First-principles data

ordered CdTe0.75S0.25 in P-43m | PET-OMat-S (machine-learned potential) | elastic Debye temperature: 162.3 K
α-ScHO2 in Pnma, (010) facet, 6.5 Å thin film | GGA-PBE | ionization energy: 6.25 eV
MnCrGe2 in Fm-3m, (110) facet, 4.1 Å thin film | DFT-LDA | surface energy: 1.21 J/m²
Co2NiSi6 in Immm, Cu-for-Co substitution, 12.5% Cu doping | GGA-PBEsol | density of states within about 0.4 eV of the Fermi level: 0.202 states/eV per atom
ordered In0.6Ga0.4As in Imm2, (100) facet, 6.3 Å thin film | r²SCAN | mean distance to the nearest neighbour: 2.518 Å | distance between the film's outermost nuclei: 4.865 Å | shortest distance between two atoms: 2.419 Å
ordered Ta0.5Nb1.5Mo in P-3m1 | PET-OMat-S (machine-learned potential) | bulk modulus: 199 GPa
rock-salt SrS in Fm-3m, (001) facet, 12.1 Å thin film | GGA-PBE | electron affinity: 1.98 eV
Na2NiGaF7 in Imma | GGA-PBEsol (remark: not the ground state) | volume: 12.3 Å³ per atom
SnAs in I4/mmm | GGA-PBE | resistivity times mean free path, ρλ (along c): 9.684 10⁻¹⁶ Ω m²
SnSi4C5 in Cm | r²SCAN | theoretical widest gap near the Fermi level: 1.360 eV | theoretical gap between filled and empty levels: 1.360 eV
Cs2AgAlCl6 in Fm-3m, neutral Ag antisite on the Al site, relative to the pure elements, supercell of 40 atoms | PET-OMat-S (machine-learned potential) | formation energy: 4.30 eV
rock-salt ScN in Fm-3m, (001) facet, 20.3 Å thin film | r²SCAN | ionization energy: 3.70 eV
rhombohedral Sb2Te3, neutral Te vacancy defect (3-fold site), +2% biaxial (0001) strain, 35-atom supercell, Te-rich conditions | PBE+D3 | formation energy: 1.52 eV
CdTe, (10-10) slab, approx. thickness 12 Å, S instead of the outermost Te | HSE06@PBE | theoretical band gap: 1.78 eV
ordered PbS0.5Se0.5 in Pmn21, (100) facet, 8.6 Å thin film | DFT-LDA | ionization energy: 4.75 eV
Mo3IrO8 in P2/m | r²SCAN | mean distance from Mo to its 6 nearest neighbours: 2.017 Å
cubic spinel CdIn2O4 | SevenNet-l3i5 (machine-learned potential) | volume: 14.5 Å³ per atom; vs experiment: volume 13.75 Å³/atom (diffraction)
Ga2NAs in R3m, neutral O interstitial, 28-atom cell, from the pure elements | r²SCAN (remark: doubtful: it includes the strain energy of another functional's geometry) | formation energy: -3.13 eV
Ru2CuAl in Pmn21, (100) facet, 6.5 Å thin film | GGA-PBEsol | theoretical band gap: 0.00 eV
TiWSi4 in Amm2, (010) facet, 10.0 Å thin film | GGA-PBEsol | work function: 4.64 eV
GaN, (10-10) facet, 11.0 Å thin film | PBE0@PBE | electron affinity: 3.36 eV; vs experiment: electron affinity 4.06 eV ((10-10) face, scanning tunnelling spectroscopy in vacuum)
C54 TiSi2, (001) facet, 8.6 Å thin film | RPBE (remark: doubtful: it includes the strain energy of another functional's geometry) | surface energy: 1.75 J/m²
Sb2SSeTe in R3m, sheet, 3 layers | PBE+D3(BJ) | mean distance to the nearest neighbour: 2.824 Å | height between the outermost atoms: 25.97 Å | mean spacing of the layers: 9.469 Å
ordered In0.5Ga0.5P in P3m1, (11-20) facet, 8.0 Å thin film | DFT-LDA | electron affinity: 3.92 eV
HgZn5Te6 in Cm, (010) facet, 6.5 Å thin film | r²SCAN | electron affinity: 3.58 eV
ordered Ta0.25Nb0.75N in Pmm2, neutral N vacancy defect (next to 5 Nb and 1 Ta), relative to the pure elements, supercell of 32 atoms | GGA-PBEsol | formation energy: 3.10 eV
Ca4PSbO in I4mm, (100) facet, 6.8 Å thin film | GGA-PBEsol | surface energy: 0.93 J/m²
Cd2AsCl in R3m, (11-20) facet, 8.8 Å thin film | GGA-PBE | electron affinity: 4.27 eV
3R-WS2 in R3m, two-dimensional crystal, 1L | rev-vdW-DF2 | cleavage energy: 0.41 J/m²
Fe3CoB2 in Fmm2 | CHGNet 0.3.0 (machine-learned potential) | volume: 8.9 Å³ per atom
β-HgS in F-43m | r²SCAN | shear modulus (Hill average): 14.28 GPa | Young's modulus (Hill average): 39.62 GPa | elastic constant C11: 68.27 GPa | elastic constant C12: 53.60 GPa | elastic constant C44: 22.27 GPa | Poisson's ratio (Hill average): 0.387; vs experiment: C11 81.3 GPa (cubic), C12 62.2 GPa (β, 300 K), C44 26.4 GPa (β, 300 K)
Sr2MgH6 in P-3m1, neutral H vacancy defect, cell size N_atoms = 27 | GGA-PBEsol (remark: doubtful) | net spin moment of the cell: 0.999 μB